DFT results

[HSEsol] zinc-blende CuCl: formation energy = -0.7 eV/atom [observed: formation enthalpy -135 kJ/mol (cubic)]
[OFR2] cubic Tm2CdS4 (space group Fd-3m): lattice constant a = 11.035 Å [observed: a = 11.1 Å (spinel)]
[BEEF-vdW] Ca3Fe2Si3O12 (space group Ia-3d): elastic constant C33 = 237 GPa, elastic constant C44 = 71.3 GPa, elastic constant C66 = 71.3 GPa [observed: C44 85 GPa (andradite, garnet, single crystal, 298 K, 96 mol% andradite)]
[G₀W₀@HSE06] cubic SrB6 (space group Pm-3m), HSE06-optimized structure: calculated band gap = 0.9 eV [observed: band gap 1.15 eV (cubic hexaboride, single crystal, ARPES)]
[r²SCAN+D4] chalcopyrite ZnSnP2 (remark: without LO-TO splitting): highest zone-center phonon = 361 cm-1
[GGA-PBE] monoclinic Ag2MoI4O14 (space group C2/c): volume = 16 Å³/atom [observed: volume 14.80 Å³/atom (293 K, diffraction)]
[PET-OMat (a learned potential that was trained on PBE), at its own relaxed structure and not DFT's] rhombohedral NaBO2 (space group R-3c): volume = 11 Å³/atom [observed: volume 11.08 Å³/atom (diffraction)]
[HISS] rock-salt RbI (space group Fm-3m), on the r2SCAN+rVV10 structure: calculated band gap = 5.3 eV [observed: band gap 6.2 eV (at an uncertain temperature)]
[HSE06+D3] A15 V3Ga: lattice constant a = 4.780 Å [observed: a = 4.816 Å (A15)]
[revPBE+D3] tetragonal ZrSiO4 (space group I41/amd): volume = 11 Å³/atom [observed: volume 10.93 Å³/atom (diffraction)]
[PBEsol-1/2] orthorhombic KV2O4(IO3)3 (space group Ima2), r²SCAN-relaxed geometry: calculated least direct gap = 2.18 eV
[r²SCANh] hexagonal Mn5Si3: volume = 13 Å³/atom [observed: volume 12.38 Å³/atom (diffraction)]